- beta-chromium(III) phosphate, (001) plane strained biaxially by -1.5%: r2SCAN meta-GGA (remark: not the ground state) cell volume per atom 10.1 Å^3/atom [measured: unstrained CrPO4 (Imma): volume = 11.74 Å³/atom (diffraction)]
- TiPBr (space group P-6m2), +0.75% biaxial strain in the (0001) plane: vdW-DF2 cell volume per atom 26.0 Å^3/atom
- GaAl3N4 (space group Cm), ordered Cm structure with 46% unlike-atom pairs: GGA-PBEsol cell volume per atom 10.7 Å^3/atom
- CrZrF6 (space group Fm-3m): RPBE cell volume per atom 18.1 Å^3/atom
- AlCu (space group Pm-3m): GGA-PBEsol cell volume per atom 12.9 Å^3/atom [measured: AlCu (C2/m): volume = 14.03 Å³/atom (diffraction)]
- SiIn (space group I-4m2), at 1 GPa: PET-OMat-S (machine-learned potential) cell volume per atom 21.3 Å^3/atom
- HfTi2SiO8 (space group Pmmm): r2SCAN meta-GGA cell volume per atom 10.4 Å^3/atom
- CuGeO2 (space group P4/nmm): DFT-LDA cell volume per atom 12.5 Å^3/atom
- GaN (gallium(III) nitride), ε_[11-20] = +1%, uniaxial: PET-OMat-S+D3(BJ) (machine-learned potential) cell volume per atom 11.6 Å^3/atom [measured: unstrained GaN (P63mc): volume = 11.52 Å³/atom (diffraction)]
- TaNbAl4 (space group P2): PET-MAD-S 1.6 (machine-learned potential) cell volume per atom 16.5 Å^3/atom
- ScF3 (scandium trifluoride) (space group R-3c): GGA-PBEsol cell volume per atom 16.2 Å^3/atom [measured: ScF3 (Pm-3m): volume = 16.15 Å³/atom (300 K, diffraction)]
- W6ZnSiSe6 (space group P-6), ε_[0001] = +1.5%, uniaxial: GGA-PBE cell volume per atom 19.6 Å^3/atom